{"compound": "γ-HMnO2", "space_group": "P21/c, #14", "method": "r²SCAN", "directionally averaged hole effective mass (harmonic mean) [m_e]": 2.843, "maximum local spin moment [μ_B]": 3.678}
{"compound": "zinc-blende InP", "system": "ε_[110] = -0.5%, uniaxial", "method": "SevenNet-0+D3(BJ) (machine-learned potential)", "volume [Å³ per atom]": 25.5, "measured": "unstrained InP (F-43m): volume 25.41 Å³/atom (diffraction)"}
{"compound": "Co2B", "space_group": "I4/mcm", "method": "LDA", "calculated density [g/cm^3]": 8.765, "⟨d_NN⟩ [Å]": 2.078, "a-axis length [Å]": 4.870, "⟨d⟩ from the Co site to its 15 NNs [Å]": 2.406, "measured": "density 8100 kg/m³, a = 5.016, c = 4.221 Å (C16 type)"}
{"compound": "In3PSb2", "space_group": "P3m1", "method": "r²SCAN", "formation energy per atom [eV per atom]": -0.23}